Computed values

At the r²SCAN+D3(BJ)-ATM level, zinc monosulfide (P3m1, No. 156) (+1% biaxial strain parallel to (10$\bar{1}$0)) shows a V/N of 19.6 Å³/atom. Experimentally, unstrained ZnS (16-layer polytype, P63mc) has a volume of 19.78 Å³/atom (diffraction). According to DFT-PBEsol, Mn$_6$AlGaN$_2$ (Fm$\bar{3}$m, No. 225) has a V/N of 10.3 Å³/atom. At the optB88-vdW level, MnCo (Pmma, No. 51) (-0.5% biaxial strain parallel to (001)) shows a V/N of 10.2 Å³/atom. At the PET-MAD-S 1.6 (machine-learned potential) level, ZrIrCuIn (F$\bar{4}$3m, No. 216) shows a V/N of 16.9 Å³/atom. At the HISS level, SnPbGe$_2$ (Pmc2$_1$, No. 26) shows a V/N of 29.4 Å³/atom. At the PET-OMAD-S (machine-learned potential) level, ZnAu2Al (Cm) shows a V/N of 15.8 Å³/atom. At the MACE-MPA-0 (machine-learned potential) level, HfRuCoGa (F$\bar{4}$3m, No. 216) shows a V/N of 14.6 Å³/atom. At the DFT (LDA) level, SrPb$_4$Se$_2$S$_3$ (Immm, No. 71) shows a V/N of 26.4 Å³/atom. At the AM05 level, Ba$_2$CoAgN (P4/mmm, No. 123) shows a V/N of 23.0 Å³/atom. According to N12, MgTi$_2$W (P4/mmm, No. 123) has a V/N of 17.3 Å³/atom. At the DFT (LDA) level, β-molybdenum digermanide shows a V/N of 14.5 Å³/atom. When MoGe2 (Pnma) is measured, the volume is 15.65 Å³/atom (diffraction). At the DFT-HSE06 level, Ti$_2$TaNi (P4/mmm, No. 123) shows a V/N of 15.5 Å³/atom. At the MS0 level, SnSiGe$_2$ (Pmm2, No. 25) (at 1.5 gigapascals) shows a V/N of 24.3 Å³/atom. According to WC, Ti2NbIn (P4/mmm) has a V/N of 17.8 Å³/atom. At the r²SCAN+rVV10 level, Na$_2$MnSnS$_4$ (I$\bar{4}$, No. 82) (remark: doubtful: it relaxed to a cell whose proportions differ from the given one's by over 8%) shows a V/N of 24.6 Å³/atom. According to DFT-PBEsol, Mn$_2$CoZn (P4mm, No. 99) (at 10 gigapascals) (remark: doubtful) has a V/N of 10.8 Å³/atom. According to PET-MAD-S 1.6 (machine-learned potential), InAl2P2As (P3m1) (+1.5% biaxial strain in the (10-10) plane) has a V/N of 23.4 Å³/atom. At the DFT-r2SCAN level, nickel monoaluminide (Pmmn, No. 59) shows a V/N of 12.2 Å³/atom. Experiment gives NiAl (Pm-3m) a volume of 11.96 Å³/atom (diffraction). At the HSE06+D3(BJ) level, WSSe (R3m, No. 160) (+1.5% biaxial strain parallel to (0001)) shows a V/N of 18.1 Å³/atom. According to HSEsol+SOC, Ba$_2$SrCa$_7$Mg$_2$ (I4mm, No. 107) has a V/N of 43.0 Å³/atom. At the DFT-r2SCAN level, Cs$_4$Pt$_2$S$_2$TeSe (Cm, No. 8) (at 6 gigapascals) shows a V/N of 28.0 Å³/atom. According to SOGGA, Hg$_2$GeSiAs$_4$ (I$\bar{4}$, No. 82) has a V/N of 24.2 Å³/atom. According to HISS, NiAs-type titanium(II) selenide (+1% biaxial strain parallel to (11$\bar{2}$0)) has a V/N of 16.6 Å³/atom. In the lab, unstrained TiSe (P63/mmc) shows a volume of 17.06 Å³/atom (diffraction). According to DFT (LDA), NaAlP$_2$S$_6$ (C2, No. 5) has a V/N of 19.7 Å³/atom.